Simulation summary

With PBE+D3(BJ), we obtain for trigonal MoHfCl6 (P312) (at 3 GPa) a mean atomic volume of 20.7 Å³ per atom.
Calculations on orthorhombic MoWSSe3 (Pmn21) ((010) in-plane biaxial strain of -1%) with PET-MAD-S 1.6+D3(BJ) (machine-learned potential) yield a mean atomic volume of 19.7 Å³ per atom.
Calculations on trigonal SiGe11 (P3m1) ([11-20] axis strained uniaxially by +0.75%) with PBE yield a mean atomic volume of 23.7 Å³ per atom.
Calculations on rhombohedral NiLiF3 (R-3) with PBE+U yield a mean atomic volume of 10.7 Å³ per atom.
Calculations on orthorhombic ordered Mg0.4Hg0.6Te (Imm2) with PBEsol yield a mean atomic volume of 34.1 Å³ per atom.
With PBE, we obtain for monoclinic Al3Ga2N2As3 (Cm) a mean atomic volume of 17.5 Å³ per atom.
With PET-MAD-S 1.6 (machine-learned potential), we obtain for ZrMoN2 (C2/m) (+0.8% biaxial strain in the (001) plane) a mean atomic volume of 11.5 Å³ per atom.
In experiments on MgTl (Pm-3m), the volume is 23.88 Å³/atom (diffraction). Calculations on B2 MgTl (Pm-3m) with r²SCAN yield a mean atomic volume of 23.9 Å³ per atom.
With PBEsol, we obtain for rhombohedral Si5C3Ge2 (R3m) a mean atomic volume of 13.5 Å³ per atom.
Calculations on trigonal ReMoS2Te2 (P3m1) ((0001) in-plane biaxial strain of +0.5%) with PBE+D3(BJ) yield a mean atomic volume of 20.3 Å³ per atom.
As measured, unstrained Ni (Fm-3m) has a volume of 10.94 Å³/atom (293 K, diffraction). Calculations on Ni ([001] axis strained uniaxially by -0.8%) with SCAN yield a mean atomic volume of 10.3 Å³ per atom.
With PBE+D3(BJ), we obtain for trigonal TiZrHfTe6 (P3m1) ((0001) in-plane biaxial strain of -1.5%) a mean atomic volume of 26.7 Å³ per atom.
With PET-OMat-S (machine-learned potential), we obtain for hexagonal Lu2La2Si3 (P-6m2) (at 1.5 GPa) a mean atomic volume of 29.8 Å³ per atom.
With PET-OMat-S (machine-learned potential), we obtain for rhombohedral SnSi6Ge7 (R3) ((0001) in-plane biaxial strain of -0.8%) a mean atomic volume of 22.6 Å³ per atom.
With MACE-MPA-0 (machine-learned potential), we obtain for tetragonal NbP (I41md) ((001) in-plane biaxial strain of -2%) a mean atomic volume of 15.2 Å³ per atom.
Calculations on orthorhombic ZnCdSeTe (Pmm2) ((100) in-plane biaxial strain of -2.4%) with PBEsol yield a mean atomic volume of 27.1 Å³ per atom.